Simulation summary

formula	symmetry	system	functional	remark	calculated bandgap energy [eV]	measured
Al3B2P5	Imm2	(100) surface, 5.4 Å film	HSE06@PBE	-	0.7	-
RuAsN(100)	Pmn2₁	4.2 Å film	PBEsol	-	0.0	-
TiZrO₄(010)	P2₁/m	5.8 Å film	PBEsol	-	4.0	bulk TiZrO4 (alloy, Pbcn): band gap 3.65 eV (diffuse reflectance at room temperature)
1T-HfS2	P-3m1	sheet, 2 layers	LDA	-	0.9	bulk HfS2 (CdI2-type layered hexagonal, P-3m1): band gap 2.01 eV (single crystal, 300 K, optical absorption)
AgAu₄(101̄1)	R3̄m	9.9 Å film	PBEsol	-	0.0	-
tetragonal TiPbO₃	P4mm	-	HSE06	-	3.3	-
K₃P(0001)	P6₃/mmc	20.3 Å film	r²SCAN	-	0.5	-
ZrHf₃Se₂S₂Te₄	Cm	-	PBE+D3(BJ)	-	0.0	-
HfWS₂Se₂	Pm	-	r2SCAN+D3(BJ)	-	0.0	-
CoCuAl	F-43m	(110) surface, 7.7 Å film	optB86b-vdW	-	0.0	-
hcp Ag	P63/mmc	(10-10) surface, 9.9 Å film	WC	-	0.0	bulk Ag (Fm-3m): band gap 0 eV (a metal, no gap)
chalcopyrite GaAgSe₂(110)	I4̄2d	4.2 Å film	HSE06@PBE	-	3.2	bulk GaAgSe2 (chalcopyrite, I-42d): band gap 1.8 eV (298 K)
Ba2S3	I41md	(110) surface, 8.3 Å film	rSCAN	-	2.4	-
rock-salt YSe	Fm-3m	(001) surface, 17.1 Å film	PBE	-	0.0	bulk YSe (Fm-3m): band gap 0 eV (a metal, no gap)
CdTe	-	-	BLYP	-	0.3	band gap 1.45 eV (cubic)
pyrite PdSe₂(001)	-	6.3 Å film	r²SCAN	doubtful: so small a gap may close between the k-points	0.1	PdSe2 (orthorhombic, Pbca): band gap 0.4 eV (polycrystal, thermal gap, p-type)
ReMoSe₄	Cm	two-dimensional crystal, 2 layers	LDA	-	0.0	-
α-MoO₃	-	two-dimensional crystal, 1 layer	PBE0@PBE	-	3.9	bulk MoO3 (orthorhombic layered, Pnma): band gap 3.0 eV
GaTlPAs	R3m	-	PBE+D3(BJ)	-	0.0	-
antifluorite PbMg₂(110)	-	9.8 Å film	r²SCAN	doubtful: so small a gap may close between the k-points	0.0	-
TiZrPbSnO₆	R3m	-	PBEsol	-	2.0	-
SrPbHf2O6	I-42m	(100) surface, 5.7 Å film	PBEsol	-	3.7	-
Al₁₂W(001)	Im3̄	11.4 Å film	PBEsol	-	0.0	-
CrBr3	-	sheet	WC	-	1.6	-
Al2AsSb	R3m	(11-20) surface, 4.2 Å film	HSE06@PBE	-	2.3	-
Cu₄SrAs₂(101̄0)	R3̄m	6.1 Å film	PBE	-	0.0	-
AlGaO₃(112̄0)	R3c	9.8 Å film	vdW-DF	-	2.3	AlGaO3 (alloy, R-3c): band gap 6.45 eV (film, XPS energy-loss onset)
ZnO(101̄0)	-	14.2 Å film	PBE+D3	-	0.8	bulk ZnO (wurtzite, P63mc): band gap 3.2 eV
SnGe₄Si	Imm2	-	HSE06	-	0.6	-
B1 PbSe(110)	-	8.8 Å film	HSE06	-	1.8	bulk PbSe (Fm-3m): band gap 0.27 eV (approximate)
VTi₄CN₄(001)	Immm	7.4 Å film	PBEsol	-	0.0	-
W₃S₄Se₂	Cm	-	PBE+D3(BJ)	-	0.9	-